## MgSiO3 (magnesium metasilicate) in R32
MS2 results
calculated band gap E_g: 5.38 eV
experimental value: MgSiO3 (enstatite, Pbca): band gap 8.8 eV (300 K, normal-incidence specular reflectance)

## Ga3PAsSb in P3m1
WC results
calculated band gap E_g: 0.00 eV

## ZnMgO2 in P3m1, (11-20) face, 6.5 Å film
DFT (PBEsol) results
calculated band gap E_g: 2.25 eV
experimental value: ZnMgO2 (alloy, P63mc): band gap 4.5 eV (film)

## GeSiO4 in P-421m
HSEsol results
calculated band gap E_g: 4.96 eV